Simulation summary

* rhombohedral GeC [R-3m], biaxially strained by -1.5% in the (0001) plane: HSE12s calculated E_g (direct) 2.994 eV
* tetragonal copper gallium iodide (CuGaI4) [I-4]: HSE06 calculated E_g (direct) 3.189 eV
* orthorhombic K2Mg3SiP4 [C222]: r2SCAN calculated E_g (direct) 2.057 eV
* cubic barium silicide (BaSi2) [P4332], uniaxial ε_[001] = +1.5%, ε_⊥ = 0: HSE06 calculated E_g (direct) 0.369 eV, elastic strain energy 1.651 meV atom⁻¹, uniaxial tensile stress (negative in compression) 1.374 GPa; vs measured: BaSi2 (Pnma): smallest direct gap = 1.39 eV (film, 500 nm, 295 K, direct absorption edge from photocurrent spectrum)